Computed values

[r2SCAN with HSE06 band edges] AlCuTeSe in Cc, monoclinic, hydrogen at an interstitial site (H(i)), in the growth regime where the defect forms most readily (remark: further charges may be stable): charge-state +1 formation energy (EF at the VB maximum) = 1.22 eV, charge-state 0 formation energy (EF at the VB maximum) = 1.95 eV, charge-state -1 formation energy (EF at the VB maximum) = 2.63 eV
[r2SCAN with HSE06 band edges] In5AgS8 in F-43m, cubic, indium self-interstitial (In(i)) (remark: further charges may be stable): (2+/3+) defect level above the top of the valence band = 0.85 eV, (2+/3+) defect level below the bottom of the conduction band = 0.10 eV, (+/2+) defect level above the top of the valence band = 0.90 eV, (+/2+) defect level below the bottom of the conduction band = 0.05 eV, (0/+) defect level above the top of the valence band = 0.94 eV, donor ionization energy (0/+) = 0.01 eV
[r2SCAN+rVV10 with HSE06 band edges] trigonal selenium in P3_121, trigonal, copper at an interstitial site (Cu(i)): ZPL energy for hole capture by the 0 charge state = 0.81 eV, relaxation energy for hole capture in charge state 0 = 0.53 eV, average phonon energy for hole capture in charge state 0 = 6 meV, Huang–Rhys factor (lower bound) for hole capture in the 0 charge state = 81.5, classical barrier ΔEb for non-radiative hole capture in the 0 charge state = 0.04 eV
[PBE0] zircon-type hafnium orthosilicate, complex of aluminum replacing silicon and a silicon-on-hafnium antisite defect (Al(Si)–Si(Hf)) (remark: Al_Si–Si_Hf(+1) can rearrange into a lower defect; Al_Si–Si_Hf can rearrange into a lower defect; the host may rearrange around Al_Si–Si_Hf(+1)): binding energy for (Al(Si)-Si(Hf))• from Al(Si)× + Si(Hf)• (> 0 is attractive) = 0.96 eV
[r2SCAN+rVV10] KSnC2O4F(1 0 0) in P2_1/c, monoclinic, terminated by Sn over O, from the bulk band edges: CBM depth below vacuum = 2.99 eV
[hybrid DFT (HSE06)] C12H8FeN10(2 0 -1) in C2/m, monoclinic, terminated by H over H (out of NH), C, C (out of CH), H, half a plane of C, C, H (out of CH), N, N, N (out of NH), 2 C, 2 N and Fe, from the bulk band edges: CBM depth below vacuum = 1.07 eV
[DFT (r2SCAN)] strontium digallide(0001) in P6/mmm, hexagonal, terminated by half a plane of Sr over 2 Ga: direction-averaged surface stress (tensile positive) = -0.7 N/m
[DD-RSH-CAM] ordered Mg0.4Zn0.6Se0.2S0.8 in I-4m2, tetragonal, vacant sulfur site (Va(S)), 4f site at (0, 0.5, 0.05): (0/2+) defect level above the top of the valence band = 2.46 eV, (0/2+) defect level below the bottom of the conduction band = 1.79 eV, acceptor ionization energy (-/0) = 3.81 eV, (-/0) defect level below the bottom of the conduction band = 0.44 eV, (2-/-) defect level above the top of the valence band = 3.92 eV, (2-/-) defect level below the bottom of the conduction band = 0.34 eV
[DFT (r2SCAN)] wurtzite zinc(II) oxide in P6_3mc, hexagonal, complex of nitrogen replacing oxygen and nitrogen replacing oxygen (N(O)–N(O)) (remark: the host may rearrange around N_O–N_O(+3)): (2+/3+) defect level above the top of the valence band = -0.22 eV
[hybrid DFT (HSE06)] double perovskite MgBa2TeO6(1 1 0), terminated by 2 O over Ba2MgTeO2, from the bulk band edges: CBM depth below vacuum = 3.29 eV
[DFT (r2SCAN)] FeCuCa2O3S(1 0 0) in P4/nmm, tetragonal, terminated by FeCuCa2O3S over FeCuCa2O3S: position of filled surface states above the valence band edge = 0.40 eV, energy separation of unfilled surface states below the conduction-band bottom = 0.18 eV, direction-averaged surface stress (tensile positive) = 0.9 N/m
[r2SCAN+rVV10] LaSbOSe2 in P4/nmm: layer exfoliation energy = 30.3 meV/Å², per-atom exfoliation energy = 50 meV per atom, monolayer ionization energy = 4.90 eV, E_vac − E_CBM (monolayer) = 4.77 eV
[hybrid DFT (HSE06)] baddeleyite (zirconium oxide), complex of aluminum replacing zirconium and lanthanum replacing zirconium (Al(Zr)–La(Zr)): total magnetic moment in charge state -2 = 0 μB
[DFT (r2SCAN)] Bi6RuO12 in P-1, (01-1) surface, ending in Bi over O and O: WF = 4.50 eV
[DFT (r2SCAN)] Mn3NiCu2O8(0001) in R-3m, rhombohedral, terminated by half a plane of Ni over Cu, from the bulk band edges: IP = 4.00 eV
[DFT (r2SCAN)] Pd3Ag2S in P4132, (111) surface, ending in Ag over 3 Ag: WF = 4.43 eV
[r2SCAN with HSE06 band edges] Pt2RbS3 in R-3m, rhombohedral, chlorine replacing sulfur (Cl(S)), in the growth regime where the defect forms most readily: formation energy with the Fermi level at midgap = 2.19 eV
[r2SCAN with HSE06 band edges] MgSnN2 in I-42d, N vacancy: (+/2+) defect level above the top of the valence band = 0.25 eV, (+/2+) defect level below the bottom of the conduction band = 1.92 eV, (0/+) defect level above the top of the valence band = 2.15 eV, donor ionization energy (0/+) = 0.03 eV
[DFT (r2SCAN)] Zn11Gd3(0 1 1) in Immm, orthorhombic, terminated by Zn over Zn and Zn: WF = 4.08 eV
[DFT (r2SCAN)] monoclinic hafnium dioxide in P2_1/c, monoclinic, complex of carbon replacing oxygen and tantalum replacing hafnium (C(O)–Ta(Hf)) (remark: the host may rearrange around C_O–Ta_Hf(+5); C_O–Ta_Hf(+5) may not be converged): (4+/5+) defect level above the top of the valence band = 1.35 eV
[DFT (r2SCAN)] PtCaSr(1 0 0) in Pnma, orthorhombic, terminated by Sr over Ca: surface relaxation Δz of the outer Sr atoms (relative to the slab center, outward positive) = -0.15 Å
[r2SCAN+rVV10] PrTlTe2(0001) in R-3m, rhombohedral, terminated by half a plane of Tl over Te, from the bulk band edges (remark: 4f levels left out): IP = 3.66 eV
[hybrid DFT (HSE06)] Ta2Zn3O8(0 0 1) in C2/c, monoclinic, terminated by half a plane of Zn over O, O, Ta, 2 O, Zn, 2 O, Ta, O, O, 2 Zn and O, from the bulk band edges: IP = 8.58 eV
[r2SCAN with HSE06 band edges] MoCaBa2O6 in Fm-3m, cubic, vacant oxygen site (Va(O)) (remark: further charges may be stable; The perfect crystal gains by a distortion that a defect or a carrier set off in another calculation, so it is probably unstable at 0 K, and these numbers are for the undistorted form): ZPL energy for hole capture by the +1 charge state = 2.63 eV, relaxation energy for hole capture in charge state +1 = 0.79 eV, average phonon energy for hole capture in charge state +1 = 80 meV, Huang–Rhys factor (lower bound) for hole capture in the +1 charge state = 9.9, classical barrier ΔEb for non-radiative hole capture in the +1 charge state = 1.07 eV, luminescence band maximum for radiative capture of a hole by the defect with charge +1 = 1.84 eV
[DFT (r2SCAN)] Zn4P6N12S in I-43m, cubic, neutral vacant nitrogen site (Va(N)), μ_N at the N-rich limit: E_form = 4.03 eV
[r2SCAN+U] SrMo3O14P2(0 0 1) in P2_1/m, monoclinic, terminated by O over O and O: surface formation energy = 0.56 J/m^2
[r2SCAN+rVV10 with HSE06 band edges] NbCu2KSe4 in Ama2, orthorhombic, vacant copper site (Va(Cu)), Wyckoff position 4b at (0.25, 0.39, 0.25): acceptor ionization energy (-/0) = 0.13 eV, (-/0) defect level below the bottom of the conduction band = 2.08 eV
[DFT (r2SCAN)] delafossite silver aluminum oxide in R-3m, rhombohedral: V/N = 11.0 Å³ per atom [experiment: AgAlO2 (P63/mmc): volume = 11.09 Å³/atom (diffraction)]
[DFT (r2SCAN)] Sn2CaO5 in P-1, triclinic, neutral vacant tin site (Va(Sn)), 2i site at (0.37, 0.74, 0.76), Sn-rich conditions: E_form = 8.93 eV
[DFT (r2SCAN)] VSnO2(0001) in R-3m, rhombohedral, terminated by half a plane of Sn over O: surface formation energy = 0.38 J/m^2
[DFT (r2SCAN)] Ta0.5Fe1.5B in I4/mcm, random alloy: V/N = 10.4 Å³ per atom
[DFT (r2SCAN)] 2H-WSe2 in P63/mmc, vacancy of Se next to a vacancy of W (remark: the host may rearrange around v_Se–v_W(-2)): binding energy for (Va(Se)-Va(W))′′ from Va(Se)× + Va(W)′′ (> 0 is attractive) = 1.65 eV